compound  space group  system  method  α at 248 nm based on the HSE06 electronic structure [per μm]  ion-clamped IPA dielectric constant computed on HSE06 bands  experiment
LiSbS2  R-3m  wavelength: 248  HSE06 with independent particles  140.52  10.12  -
AgBiS2  P3121  wavelength: 248  HSE06 with independent particles  134.46  10.38  -
NaLa2BiTeSe  P-3m1  wavelength: 248  HSE06 with independent particles  92.75  9.14  -
SnSe  P63mc  wavelength: 248  HSE06 with independent particles  73.04  5.96  SnSe (Pnma): electronic permittivity = 16 (single crystal, along c, 295 K, far-infrared reflectance)
SiSe  P63mc  wavelength: 248  HSE06 with independent particles  83.56  5.88  -
Pb4CuSe4Br  P3m1  wavelength: 248  HSE06 with independent particles  122.92  11.56  -
MnAl4As2P2Se  Imm2  wavelength: 248  HSE06 with independent particles  106.53  7.00  -
α-MnTe  -  wavelength: 248  HSE06 with independent particles  118.57  10.12  electronic permittivity = 11.5 (hexagonal, single crystal, 300 K, unpolarised light, Kramers-Kronig of IR reflectance)
Fe2CoP6  P-1  wavelength: 248  HSE06 with independent particles  149.97  14.70  -